Computed values

When VBO3 (R-3c) is measured, the net moment is 0.362 μB/atom (from static magnetisation). With DFT (PBE), we obtain for calcite-type VBO3 a largest local moment of 1.59 μB, a magnetization of 0.51 T, an abs((N_↑ − N_↓)/(N_↑ + N_↓)) at E_F of 100 % and an E(lowest non-FM order) − E(FM) of 40 meV per magnetic atom.
Calculations on Ag2CdSe2 in P-3m1 with PBEsol, harmonic yield a minimum PBEsol ω_opt at Γ (< 0 if imaginary) of 69 cm-1, a highest Γ-point phonon frequency without LO-TO splitting (PBEsol) of 164 cm-1, a PBEsol frequency of the softest cell-doubling mode (negative values denote imaginary modes) of 12 cm-1, a most negative imaginary-mode wavenumber calculated with the PBEsol functional (0 if none) of 0 cm-1, a highest phonon frequency calculated with PBEsol of 167 cm-1 and a centroid of the PBEsol phonon density of states of 93 cm-1.
With r2SCAN meta-GGA, we obtain for LiCu3V4O12 in R3 a ρ of 5.04 g cm⁻³, an energy above the lowest-energy combination of other phases of 3 meV per atom and an E_coh of 5.37 eV atom⁻¹.
With r2SCAN meta-GGA, we obtain for CsKO in Cmcm a V/N of 25.4 Å3/atom.
With r2SCAN meta-GGA, we obtain for Li2Ni3CuSi2 in P-4m2 a V/N of 10.6 Å3/atom.
Calculations on LaBe13 in Fm-3c with r²SCAN+rVV10 yield a magnetization M of 0.00 μ_B/atom.
With a fit to the RPA's screening (on r²SCAN's bands), we obtain for BaSrPI in P21/m a screening parameter μ of 1.15 Å⁻¹.
Calculations on TiSiAs in P4/nmm with r²SCAN+rVV10 yield a V/N of 15.6 Å3/atom.
With r2SCAN meta-GGA, we obtain for ZnCoMnTe3 in Imm2 an E_form of -0.37 eV atom⁻¹.
With DFT (PBE), we obtain for AlTiTaO6 in Fdd2 an E_form of -2.95 eV atom⁻¹.
Calculations on Gd2MgSiO6 in P21/c with DFT (PBE) yield an E_form of -3.09 eV atom⁻¹.
Calculations on IrBeGe in Pnma with r2SCAN meta-GGA yield a magnetization M of 0.00 μ_B/atom.
With r²SCAN+rVV10, we obtain for Sr3NCl3 in Pm-3m a ρ of 3.45 g cm⁻³, an energy above the lowest-energy combination of other phases of 162 meV per atom and an E_coh of 4.18 eV atom⁻¹.
With diffusion Monte Carlo on cohesion (with LDA's fixed nodes, against r²SCAN+rVV10), we obtain for Cs2SbBr5 in I4mm a diffusion Monte Carlo correction to the cohesive energy of -0.08 eV atom⁻¹.
In the lab, V3Sn (Pm-3n) shows a volume of 14.99 Å³/atom (diffraction). Calculations on V3Sn in Cmcm with r2SCAN meta-GGA yield a V/N of 15.7 Å3/atom.
Experimentally, ZnMoO4 (P-1) has a formation enthalpy of -1139.7 kJ/mol. With r2SCAN meta-GGA, we obtain for ZnMoO4 in P3121 an E_form of -1.95 eV atom⁻¹.
With DFT (PBE), we obtain for CaMgSc4O8 in F-43m a magnetization M of 0.00 μ_B/atom.
With r²SCAN+rVV10, we obtain for Pb2SiO3Cl2 in I4/m a magnetization M of 0.00 μ_B/atom.
With r2SCAN meta-GGA, we obtain for HoThAsSe in R3m an incompressibility of 89 GPa.
Calculations on Nd3Ni2CuGa3 in P-62m with DFT (PBE) (remark: 4f moments left out) yield a magnetization M of 0.00 μ_B/atom.
With DFT (PBE), we obtain for K3MnS4 in Fmm2 a largest local moment of 1.64 μB, a magnetization of 0.00 T and an E(lowest non-FM order) − E(FM) of -13 meV per magnetic atom.
Calculations on YCoGa4 in Cmcm with r2SCAN meta-GGA yield a V/N of 16.7 Å3/atom.
Calculations on Mg3Zr2N3 in I4/mmm with r2SCAN meta-GGA yield a ρ of 4.40 g cm⁻³, an energy above the lowest-energy combination of other phases of 128 meV per atom, an E_coh of 5.04 eV atom⁻¹ and a DOS at the Fermi level of 0.19 per eV per atom.
Measurements on MnB2 (P6/mmm) find a bulk modulus of 169.9 GPa (powder, X-ray diffraction in a diamond anvil cell). With DFT (PBE), we obtain for ReB2-type MnB2 (spin-unpolarized) an incompressibility of 284 GPa.
Calculations on RbAuF2 in Pa-3 with r2SCAN meta-GGA yield a V/N of 22.5 Å3/atom.
With r²SCAN+U, we obtain for KNi2O4 in R-3m an E_form of -1.13 eV atom⁻¹.
Calculations on Ba12Cr9Sb3O34 in R3 with r²SCAN+U yield a calculated band gap E_g of 1.65 eV.
With r²SCAN+rVV10, we obtain for Ag2InAlSe4 in I-4 an E_form of -0.60 eV atom⁻¹.
Calculations on SrCrSi2O6 in P4/m with r²SCAN+U yield a ρ of 3.43 g cm⁻³.
With r2SCAN meta-GGA, we obtain for U3Os3Pt2Si in R3m (remark: the magnetic order is undecided) a magnetization M of 0.00 μ_B/atom.
Calculations on Ba2ZnF6 in I4/mmm with r²SCAN0 yield an E_form of -3.77 eV atom⁻¹.
Calculations on TcF4 in Cmce with r²SCAN+rVV10 yield a magnetization M of 0.00 μ_B/atom.